Computed values

HSE06+D3 gives sodium antimony disulfide (NaSbS2) [C2/m, #12] a calculated lowest direct bandgap of 0.64 eV, a calculated band gap with SOC of 0.62 eV, a density ρ of 4.01 g/cm^3 and an energy above the convex hull of competing phases of 19 meV/atom. Experimentally, NaSbS2 (C2/c) has an optical gap of 1.73 eV (at room temperature, by diffuse reflectance, on a powder). Experimentally, NaSbS2 (alloy, Fm-3m) has a smallest direct gap of 2.0 eV (film, optical absorption). Experimentally, NaSbS2 (β, NaCl type, high-temperature modification, Fm-3m) has a density of 3.54 g/cm³ (directly measured, not X-ray density). hybrid DFT (HSE06) predicts that strontium calcium silicide (SrCaSi) [Pnma, #62] has a calculated band gap of 0.80 eV. r2SCAN+DMFT at 600 K with a fixed double counting, paramagnetic, with an assumed rate for phonons predicts that L12-ordered CoPt3 (remark: with mostly assumed scattering) has a DMFT-calculated specific electrical resistance at 600 K of 28 μΩ-cm. r2SCAN+rVV10 predicts that DySnO3Cl [C2/m] has a density ρ of 6.35 g/cm^3 and an energy above the convex hull of competing phases of 48 meV/atom. DFT (r2SCAN) predicts that the (10-11) face of magnesium mercury oxide (Mg2HgO3) [P-3m1, #164] has a specific surface energy of 0.81 J m-2. DFT (r2SCAN) predicts that Co [P4132] has a G-modulus of 74 GPa and a Young's modulus of 198 GPa. Experimentally, Co (P63/mmc) has a shear modulus of 75 GPa and a Young's modulus of 210 GPa (in tension). hybrid DFT (HSE06) predicts that potassium periodate (KIO4) [I4_1/a, #88] has a calculated band gap of 4.59 eV. r2SCAN+rVV10 predicts that MnInAlS4 [R3m] has a formation energy per atom of -1.00 eV per atom. hybrid DFT (HSE06) predicts that silver zinc gallium telluride (AgZnGaTe3) [I-42d, #122] has a calculated lowest direct bandgap of 1.40 eV. Boltzmann equation in r2SCAN+rVV10 predicts that thallium tantalum selenide (TlTaSe3) [Pnma, #62] has a relative coherence contribution to the lattice thermal conductivity at 300 K (BTE, r2SCAN) of 22.00 %, a r2SCAN Boltzmann-transport lattice thermal conductivity anisotropy (highest/lowest direction) at 300 K of 5.61, a lowest directional κ_L at 300 K (r2SCAN, phonon BTE) of 0.31 W/(m K), an average frequency-normalised phonon linewidth at 300 K (Boltzmann transport, r2SCAN) of 6.40 % and an average κ_L at 300 K (BTE, r2SCAN) of 0.80 W/(m K). Boltzmann equation in PET-MAD, on a structure that the potential relaxed and DFT didn't predicts that magnesium zinc sulfide (Mg3ZnS4) [P-43m, #215] (temperature: 300) has a MLIP-BTE fraction of phonon thermal conductivity arising from intermode tunneling at 300 K of 1.45 %, a 4-phonon scattering normalised by total scattering for heat-transporting modes at 300 K (phonon Boltzmann equation, MLFF) of 8.9 %, a cutoff MFP giving half of the total lattice thermal conductivity at 300 K by the BTE with a machine-learned force field of 101.0 nm, a κ_lat (a axis, 300 K, MLIP-BTE) of 21.41 W/(m K), a MLIP-based phonon thermal conductivity in the b direction at 300 K from Boltzmann transport theory of 21.41 W/(m K) and a lattice thermal conductivity along the c axis at 300 K (BTE, MLIP) of 21.41 W/(m K). derived from Eliashberg theory (on r2SCAN's linear response, with PBEsol's spin-orbit correction) predicts that hafnium zirconium oxide (Hf2Zr2O) [C2/m, #12] (spin-orbit: if heavy) has a defect-free depairing current density j_dp of 0.00 MA/cm². DD-RSH-CAM with spin-orbit coupling gives silver zinc gallium selenide (AgZn2GaSe4) [I-42m, #121] a calculated band gap of 2.27 eV. hybrid DFT (HSE06) gives GaAlO3 [Pna21] a calculated band gap of 5.48 eV. In experiments on GaAlO3 (alloy, R-3c), the band gap is 6.45 eV (film, XPS energy-loss onset). r2SCAN, quasi-harmonic to first order gives CaCu2O4 [I41/a] an α_c (300 K, r²SCAN) of 3.7 ppm/K. DFT (r2SCAN) predicts that the (110) face of Mn-Ni-Sn compound MnNiSn [F-43m, #216] has a specific surface energy of 1.31 J m-2.